We ran r²SCAN on a substitutional Mn impurity at the Fe site in Fe-Al compound FeAl<sub>2</sub> in Fddd (1 in 16) (remark: doubtful) and found that its substitution energy is -1.87 eV. When Sr<sub>3</sub>SiO(100) in Pnma (10.6 Å film) is calculated with r²SCAN, the valence band maximum below the vacuum level is 1.89 eV. When Na<sub>3</sub>Sr<sub>3</sub>Sb<sub>2</sub>Bi(10-10) in P-62m (21.3 Å film) is calculated with MS1, the EA is 2.10 eV. When a substitutional P impurity at the As site in copper tin arsenide Cu<sub>5</sub>SnAs in P4/mmm (1 in 4) is calculated with r²SCAN, the DOS within ~0.4 eV of E<sub>F</sub> is 0.258 states/eV per atom. We ran r²SCAN on the Sr-Y-Rh compound SrY<sub>4</sub>Rh<sub>5</sub> in P4/mmm and found that its volume is 20.6 Å3/atom. When protactinium(IV) oxide in Fm-3m is calculated with r²SCAN, the volume is 13.4 Å3/atom. In the lab, it shows a volume of 14.00 Å³/atom (diffraction). We ran r²SCAN+D3(BJ)-ATM on a substitutional Mg impurity at the Ga site (site 1 of 4) in AlGa<sub>2</sub>AsSb<sub>2</sub> in Pm (1 in 8) and found that its substitution energy is 0.59 eV. When In3Al3P5As in Pmm2 is calculated with r²SCAN, the unit-cell edge length a is 4.036 Å, the b lattice parameter is 4.036 Å and the unit cell dimension c is 17.18 Å. We ran vdW-DF2 on a neutral Pd vacancy (site 2 of 2) in Pt12Pd3Ga in P4/mmm (32-atom cell) and found that its DOS within ~0.4 eV of E<sub>F</sub> is 1.214 states/eV per atom. When the (100) surface plane of potassium sodium cadmium fluoride K<sub>2</sub>NaCdF<sub>6</sub> in I4/m (12.0 Å film) is calculated with r²SCAN, the ⟨d<sub>NN</sub>⟩ is 2.224 Å, the distance between the top and bottom atomic planes of the slab is 11.10 Å and the minimum distance between any two atoms is 2.048 Å. When the scandium tin sulfide Sc<sub>3</sub>SnS<sub>2</sub> in C2/m is calculated with r²SCAN, the calculated bandgap is 0.00 eV. We ran PBEsol on Sb substituting for Se in Cu2CdSiS2Se2 in Fmm2 (1 in 8) and found that its substitution energy is 1.82 eV. We ran r²SCAN on the Pt-Cu compound Pt<sub>4</sub>Cu in I4/m and found that its single-crystal elastic constant C33 is 299.0 GPa, its single-crystal elastic constant C44 is 91.90 GPa, its Poisson's ratio ν<sub>H</sub> in the Hill approximation is 0.381, its v<sub>L</sub> (polycrystal) is 4.186 km/s, its shear sound speed (polycrystalline) is 1.838 km/s and its Debye temperature (elastic) is 252.6 K. We ran r²SCAN+D3(BJ) on nickel monoselenide in R-3m and found that its unit-cell edge length a is 3.666 Å, its unit cell dimension c is 18.14 Å, its mass per unit volume is 6.496 g cm⁻³, its ⟨d<sub>NN</sub>⟩ is 2.299 Å and its mean layer spacing is 6.047 Å. Experiment gives NiSe (phase not stated) a density of 7.2 g/cm³ (300 K). When a neutral As vacancy defect (5-fold site) in molybdenum diarsenide in Cmc2<sub>1</sub> (36-atom cell, As-rich) is calculated with MACE-MPA-0 (machine-learned potential), the defect formation energy is 1.97 eV. When silver zinc phosphate(100) in I-4 (5.1 Å film) is calculated with SCAN+rVV10, the calculated E<sub>g</sub>^dir is 2.618 eV. We ran r²SCAN on Sr2CaGeTe4 in P2/m and found that its volume is 33.8 Å3/atom. We ran PBEsol on NaCl-type plutonium phosphide and found that its volume is 21.6 Å3/atom. Experiment gives PuP (Fm-3m) a volume of 22.71 Å³/atom (diffraction). We ran HSE06+D3 on a sheet of Hf<sub>3</sub>S<sub>3</sub>Se<sub>2</sub>Te in Cm (2 layers) and found that its cleavage energy is 0.25 J/m². We ran PBEsol on a (10-10) film of La-Rh-Ga compound LaRhGa (about 12 Å thick (on the ordered crystal's own axes), with Y for the outermost La) and found that its ⟨d<sub>NN</sub>⟩ is 2.686 Å, its geometric thickness (center to center of the outermost atoms) is 10.62 Å and its nearest-neighbor distance between a substituted site and the rest of the film is 2.709 Å. When a neutral As-on-Sb antisite (site 5 of 6) in Al<sub>2</sub>Ga<sub>2</sub>AsSb<sub>3</sub> in Cm (48-atom cell) is calculated with HSE06, the calculated largest energy gap near the Fermi level is 0.229 eV and the calculated ε(lowest unoccupied) − ε(highest occupied) is 0.229 eV. We ran r²SCAN+SOC on the (101) surface of Ta5W4Zn in P4/mmm (12.7 Å film) and found that its work function φ is 3.95 eV. We ran r²SCAN on a substitutional S impurity at the I site in cesium lithium chromium iodide Cs<sub>2</sub>LiCrI<sub>6</sub> in P-3m1 (1 in 18) and found that its unit-cell edge length a is 8.161 Å, its unit cell dimension c is 6.947 Å, its mean dopant-site bond length (CN = 2) is 2.365 Å and its atomic volume change ΔΩ/Ω<sub>0</sub> is -1.058 %. When the (010) surface of Au4ZnGe in Fddd (4.5 Å film) is calculated with HSEsol, the DOS within ~0.2 eV of E<sub>F</sub> is 0.321 states/eV per atom.